- Se2I in C2/m, No. 12: r2SCAN+D3(BJ) average volume per atom 31.5 Å³ per atom
- LiHf2Cl6 in P-31m, No. 162: r2SCAN average volume per atom 21.6 Å³ per atom
- Bi3GaS3Te3 in Pm, No. 6, under biaxial strain of +2.4% in the (001) plane: r2SCAN+rVV10 average volume per atom 30.4 Å³ per atom
- C10H8FNO2S in P-1, No. 2: SevenNet-0+D3(BJ) (machine-learned potential) average volume per atom 10.3 Å³ per atom [expt.: volume = 10.51 Å³/atom (113 K, diffraction)]
- Ta8SeS3 in I4mm, at 12 GPa: rev-vdW-DF2 average volume per atom 16.0 Å³ per atom
- Na2CO3 in P63/mmc: PET-OMat-S (machine-learned potential) average volume per atom 12.7 Å³ per atom [expt.: Na2CO3 (C2/m): volume = 11.52 Å³/atom (diffraction)]
- In4Ga2Te3Se3 in P3m1, No. 156: r2SCAN+D3(BJ) average volume per atom 30.8 Å³ per atom
- C10H4Br4N2 in Cc, No. 9, under an applied pressure of 6 GPa: r2SCAN+D3(BJ)-ATM average volume per atom 12.0 Å³ per atom [expt.: C10H4Br4N2 (Cc) at ambient pressure: volume = 15.21 Å³/atom (110 K, diffraction)]
- Ag3CuSn2 in Amm2: PBEsol average volume per atom 18.2 Å³ per atom
- BaSrCo4O8 in P-3, No. 147, uniaxial [0001] strain of -1.5%: PBEsol average volume per atom 13.8 Å³ per atom
- Pb3SnBeTe5 in R3m: PBEsol average volume per atom 30.1 Å³ per atom
- Sr2In6Ge in P-3m1: LDA average volume per atom 25.6 Å³ per atom
- LaCuAuGe2 in I-4m2: HSE06 average volume per atom 19.6 Å³ per atom
- TiPdGe in Pnma, -0.5% biaxial strain in the (100) plane: LDA average volume per atom 14.7 Å³ per atom [expt.: unstrained TiPdGe (P-62m): volume = 15.52 Å³/atom (293 K, diffraction)]
- NaCuCdS2 in P3m1, No. 156, under an applied pressure of 6 GPa: PBEsol average volume per atom 17.7 Å³ per atom
- BaPt4Ag in F-43m: HSE06 average volume per atom 19.2 Å³ per atom
- U2TlSe6 in Immm, No. 71, under biaxial strain of +3.6% in the (001) plane: r2SCAN (remark: doubtful) average volume per atom 28.8 Å³ per atom [expt.: unstrained U2TlSe6 (Immm): volume = 26.97 Å³/atom (100 K, diffraction)]
- C4H3BrN2 in P21/c, at 3 GPa: HSE06+D3(BJ) average volume per atom 10.5 Å³ per atom [expt.: C4H3BrN2 (P21/c) at ambient pressure: volume = 12.61 Å³/atom (193 K, diffraction)]
- Hg2MgSeTe2 in P3m1, No. 156: HSE06 average volume per atom 32.4 Å³ per atom
- La2ZnIrO6 in P2_1/c, No. 14: r2SCAN average volume per atom 12.7 Å³ per atom
- TiNiPtAl in F-43m, No. 216: r2SCAN average volume per atom 13.9 Å³ per atom
- rock-salt InP in Fm-3m, No. 225, under biaxial strain of -1% in the (001) plane: r2SCAN-L average volume per atom 20.6 Å³ per atom [expt.: unstrained InP (F-43m): volume = 25.03 Å³/atom (diffraction)]
- Hf6NO in R-3, No. 148, under an applied pressure of 3 GPa: HSE06 average volume per atom 17.0 Å³ per atom
- Ag2SnTiTe4 in Fmm2, No. 42: PBEsol average volume per atom 32.3 Å³ per atom
- W2Se3I2Br2 in P1, No. 1: rev-vdW-DF2 average volume per atom 29.9 Å³ per atom
- Zr2OF5 in I4/mmm, No. 139: r2SCAN average volume per atom 18.0 Å³ per atom
- CaSc2Pt3 in P4/mmm, No. 123: PBEsol average volume per atom 18.4 Å³ per atom
- A15 Ta3Sb: r2SCAN average volume per atom 18.3 Å³ per atom [expt.: volume = 18.24 Å³/atom (diffraction)]
- Mn3Ir4 in I4/mmm, No. 139: PBEsol average volume per atom 12.6 Å³ per atom
- Pd4Ag2ZnHg in P4/mmm, No. 123: LDA average volume per atom 15.0 Å³ per atom
- Au3Sn in Fm-3m, No. 225: r2SCAN average volume per atom 19.3 Å³ per atom
- Fe4IrRhSi2 in P-4m2, No. 115: LDA average volume per atom 11.5 Å³ per atom